A 2D sheet of PtSe2 was studied in PBEsol, where its lattice constant a equals 3.698 Å, its mean distance to the nearest neighbour equals 2.500 Å and its height between the outermost atoms equals 2.599 Å. Within PBE, SiGe [P63mc, No. 186] (starting from the P63mc structure) is found to have a lattice constant a of 3.950 Å, a lattice constant c of 19.59 Å, a density of 3.789 g/cm³, a mean distance to the nearest neighbour of 2.422 Å and a shortest distance from Si to another atom of 2.403 Å. Within PBEsol, a 2D sheet of TaWS3Se is found to have a lattice constant a of 3.262 Å, a lattice constant b of 5.658 Å, a mean distance to the nearest neighbour of 2.437 Å, a height between the outermost atoms of 3.267 Å, a shortest distance from W to its first shell of neighbours of 2.407 Å and a longest distance from W to its first shell of neighbours of 2.544 Å. Rb4PtPdF12 [R-3m, No. 166] (under biaxial strain of -1.6% in the (0001) plane) was studied in PBE, where its lattice constant a equals 6.140 Å, its lattice constant c equals 31.01 Å, its density equals 4.287 g/cm³, its mean distance to the nearest neighbour equals 2.208 Å, its shortest distance from F to its first shell of neighbours equals 1.949 Å and its longest distance from F to its first shell of neighbours equals 1.968 Å. wurtzite InSb [P63mc] (-0.5% biaxial strain in the (11-20) plane) was studied in PBE, where its lattice constant a equals 4.668 Å, its lattice constant c equals 7.661 Å, its density equals 5.411 g/cm³, its mean distance to the nearest neighbour equals 2.864 Å, its shortest distance from Sb to its first shell of neighbours equals 2.864 Å and its longest distance from Sb to its first shell of neighbours equals 2.871 Å. When InSb (P63mc) is measured, a = 4.571, c = 7.522 Å (nanostructure, X-ray diffraction). When unstrained InSb (F-43m) is measured, the density is 5.78 g/cm³ (300 K). Within PBEsol, rhombohedral LaFeO3 [R-3c, No. 167] (under 6 GPa pressure) is found to have a lattice constant a of 5.497 Å, a lattice constant c of 13.10 Å, a density of 7.053 g/cm³, a mean distance to the nearest neighbour of 2.044 Å, a shortest distance from La to its first shell of neighbours of 2.366 Å and a longest distance from La to its first shell of neighbours of 2.366 Å. In the lab, LaFeO3 (perovskite, Pnma) at ambient pressure shows a density of 6.631 g/cm³ (from unit-cell volume). Within PBE+U, RbFeGeO4 [Pnma, No. 62] is found to have a lattice constant a of 8.993 Å, a lattice constant b of 5.830 Å and a lattice constant c of 9.926 Å. Within PBEsol, TaSb2VO10 [Amm2, No. 38] is found to have a lattice constant a of 6.936 Å, a lattice constant b of 6.894 Å, a lattice constant c of 9.314 Å, a density of 4.739 g/cm³, a mean distance to the nearest neighbour of 1.840 Å and a shortest distance from Sb to its first shell of neighbours of 1.886 Å. SrPbTi2O6 [I-42m, No. 121] (under biaxial strain of +4.5% in the (001) plane) was studied in PBEsol, where its lattice constant a equals 5.766 Å, its lattice constant c equals 7.618 Å, its density equals 6.380 g/cm³, its mean distance to the nearest neighbour equals 2.135 Å, its shortest distance from O to its first shell of neighbours equals 1.905 Å and its longest distance from O to its first shell of neighbours equals 2.039 Å. TiSi [Cmmm, No. 65] (under biaxial strain of +1.2% in the (100) plane) was studied in PBEsol, where its lattice constant a equals 3.569 Å, its lattice constant b equals 4.176 Å, its lattice constant c equals 3.831 Å, its density equals 4.419 g/cm³, its mean distance to the nearest neighbour equals 2.618 Å and its shortest distance from Si to its first shell of neighbours equals 2.618 Å. In experiments on unstrained TiSi (orthorhombic, Pnma), the density is 4.32 g/cm³ (theoretical density). FePtNi2 [Pmm2, No. 25] (under uniaxial strain of +0.75% in the [100] direction) was studied in PBEsol, where its lattice constant a equals 3.709 Å, its lattice constant b equals 3.679 Å, its lattice constant c equals 10.56 Å, its density equals 12.74 g/cm³, its mean distance to the nearest neighbour equals 2.514 Å and its shortest distance from Fe to its first shell of neighbours equals 2.444 Å. Within PBEsol, alpha-quartz-type BPO4 (under biaxial strain of +2% in the (0001) plane) is found to have a lattice constant a of 4.583 Å, a lattice constant c of 9.896 Å, a density of 2.927 g/cm³, a mean distance to the nearest neighbour of 1.479 Å, a shortest distance from B to its first shell of neighbours of 1.468 Å and a longest distance from B to its first shell of neighbours of 1.469 Å. In experiments on BPO4 (high-pressure trigonal, quartz form, P3121), the density is 3.05 g/cm³ (experimental density). In experiments on unstrained BPO4 (quartz type, P3121), a = 4.47, c = 9.926 Å (single crystal, rotating crystal and Weissenberg). RuIr2NbO8 [Cmm2, No. 35] was studied in PBEsol, where its lattice constant a equals 6.443 Å, its lattice constant b equals 6.563 Å, its lattice constant c equals 6.166 Å, its density equals 8.998 g/cm³, its mean distance to the nearest neighbour equals 1.969 Å and its shortest distance from Ir to its first shell of neighbours equals 1.967 Å. ScIn2GaN4 [Cm, No. 8] (under 5 GPa pressure) was studied in PBEsol, where its lattice constant a equals 12.39 Å, its lattice constant b equals 3.392 Å, its lattice constant c equals 5.877 Å, its density equals 6.088 g/cm³, its mean distance to the nearest neighbour equals 2.016 Å and its shortest distance from Sc to its first shell of neighbours equals 2.035 Å. Within r2SCAN, PbZrO3 [Amm2, No. 38] (under biaxial strain of +1.6% in the (010) plane) is found to have a lattice constant a of 4.204 Å, a lattice constant b of 5.825 Å, a lattice constant c of 6.119 Å, a density of 7.679 g/cm³, a mean distance to the nearest neighbour of 2.107 Å and a shortest distance from Zr to its first shell of neighbours of 2.019 Å. Measurements on PbZrO3 (Amm2) find a = 4.134, b = 5.89, c = 5.897 Å (diffraction, on the paper's own axes). Measurements on unstrained PbZrO3 (Pbam) find a density of 8.3 g/cm³. Within PBE+D3(BJ), TaMoS3Se [P-3m1, No. 164] (under uniaxial strain of +2.4% in the [11-20] direction) is found to have a lattice constant a of 3.260 Å, a lattice constant c of 24.28 Å, a density of 6.618 g/cm³, a mean distance to the nearest neighbour of 2.447 Å, a shortest distance from S to its first shell of neighbours of 2.415 Å and a longest distance from S to its first shell of neighbours of 2.451 Å. Zr3TiO8 [Amm2] was studied in r2SCAN, where its lattice constant a equals 3.559 Å, its lattice constant b equals 7.085 Å, its lattice constant c equals 10.46 Å, its density equals 5.662 g/cm³, its mean distance to the nearest neighbour equals 2.007 Å and its shortest distance from O to its first shell of neighbours equals 1.934 Å. NbSiC2 [P63mc] was studied in PBEsol, where its lattice constant a equals 3.182 Å, its lattice constant c equals 11.06 Å, its density equals 4.964 g/cm³ and its mean distance to the nearest neighbour equals 1.953 Å. Within r²SCAN+D3(BJ), BiTeCl [P63mc] (+1.5% uniaxial strain along [0001]) is found to have a lattice constant a of 4.252 Å, a lattice constant c of 12.83 Å, a density of 6.154 g/cm³, a mean distance to the nearest neighbour of 2.987 Å, a shortest distance from Bi to its first shell of neighbours of 2.974 Å and a longest distance from Bi to its first shell of neighbours of 3.014 Å. Experimentally, unstrained BiTeCl (P63mc) has a = 4.241 Å. Within PBE, β-Ge3N4 [P63/m] (+3% biaxial strain in the (0001) plane) is found to have a lattice constant a of 8.373 Å, a lattice constant c of 3.080 Å, a density of 4.865 g/cm³, a mean distance to the nearest neighbour of 1.873 Å, a shortest distance from N to its first shell of neighbours of 1.870 Å and a longest distance from N to its first shell of neighbours of 1.907 Å. Experiment gives unstrained Ge3N4 (phase not stated) a density of 5.25 g/cm³ (300 K). Experiment gives unstrained Ge3N4 (β, P63/m) a = 8.028, c = 3.077 Å. Li5SbO5 [C2/m, No. 12] was studied in PBEsol, where its lattice constant a equals 9.676 Å, its lattice constant b equals 4.029 Å, its lattice constant c equals 5.805 Å, its density equals 3.668 g/cm³, its mean distance to the nearest neighbour equals 1.969 Å and its β of the conventional cell equals 108.9 °. Experimentally, it has a = 9.724, b = 3.984, c = 5.792 Å (powder neutron diffraction, on the paper's own axes). Within PBEsol, WTiV2Si4 [Pmm2] (-0.75% biaxial strain in the (100) plane) is found to have a lattice constant a of 3.052 Å, a lattice constant b of 7.749 Å, a lattice constant c of 4.590 Å, a density of 6.821 g/cm³, a mean distance to the nearest neighbour of 2.519 Å and a shortest distance from V to its first shell of neighbours of 2.483 Å. Within PBE+U, EuCr4Tl8 [I4/mmm, No. 139] is found to have a lattice constant a of 10.45 Å and a lattice constant c of 5.927 Å. PbSiP2 [R3m, No. 160] (under biaxial strain of -0.8% in the (0001) plane) was studied in PBE+D3(BJ), where its lattice constant a equals 3.704 Å, its density equals 4.921 g/cm³, its mean distance to the nearest neighbour equals 2.338 Å, its shortest distance from P to its first shell of neighbours equals 2.192 Å, its longest distance from P to its first shell of neighbours equals 2.335 Å and its strain normal to the (0001) plane equals 0.096 %.